DFT results

Q: What does optB88-vdW give for hexagonal holmium manganite [P6$_3$cm] (remark: 4f moments left out)?
A: The total magnetic moment per atom is 0.27 μB per atom.

Task: estimate the vdW-DF-cx result for half-Heusler TiPtSn [F-43m].
Answer: atomic volume 19.5 Å³ per atom
As measured, it has a volume of 19.48 Å³/atom (diffraction).

Task: estimate the SCAN result for W [Im-3m].
Answer: a 3.149 angstrom
When it is measured, a = 3.165 Å (powder, X-ray diffraction standard value).

Q: What does vdW-DF3-opt2 give for rhombohedral lanthanum aluminum oxide [R$\bar{3}$c]?
A: The stiffness matrix element C33 is 389 GPa, the stiffness matrix element C44 is 115 GPa and the stiffness matrix element C66 is 90.8 GPa.
As measured, it has a C33 of 411 GPa (Brillouin scattering and ultrasound), a C44 of 121 GPa (Brillouin scattering and ultrasound) and a C66 of 93 GPa (Brillouin scattering and ultrasound).

Task: estimate the DFT (PBEsol) result for W$_{18}$O$_{49}$ (tungsten violet oxide) [P2/m].
Answer: atomic volume 13.2 Å³ per atom
As measured, it has a volume of 13.13 Å³/atom (diffraction).

Q: What does PBE0 give for ilmenite ferrous titanate?
A: The calculated direct gap E$_g$^dir is 3.21 eV.

Q: What does BLYP give for Ru$_2$Gd [P6$_3$/mmc]?
A: The atomic volume is 18.9 Å³ per atom.

Q: What does PBEsol, harmonic, on the crystal relaxed again in that give for chalcostibite copper antimony disulphide [Pnma] (remark: without LO-TO splitting)?
A: The highest-frequency Γ mode without LO–TO splitting is 343 cm-1.
Experimentally, CuSbS2 (orthorhombic chalcostibite, Pnma) has a highest zone-centre phonon of 332 cm⁻¹ (film, Raman spectroscopy).

Q: What does MS2 give for AlSc$_2$ [P6$_3$/mmc]?
A: The formation energy from the elements is -0.36 eV per atom.

Task: estimate the optB88-vdW result for Li$_2$SiO$_3$ (dilithium metasilicate) [Cmc2$_1$].
Answer: formation energy from the elements -2.74 eV per atom
As measured, it has a formation enthalpy of -1648 kJ/mol (powder, 298.15 K, hydrofluoric acid solution calorimetry).

Q: What does r²SCAN0 give for monoclinic arsenic(III) telluride?
A: The a is 15.202 angstrom, the b-axis length is 3.975 angstrom, the c-axis length is 10.268 angstrom and the crystallographic angle β is 92.62 deg.
As measured, it has a = 14.4 Å (300 K, on the paper's own axes).

Q: What does OFR2 give for chalcopyrite AgAlS2 [I-42d]?
A: The formation energy from the elements is -0.80 eV per atom.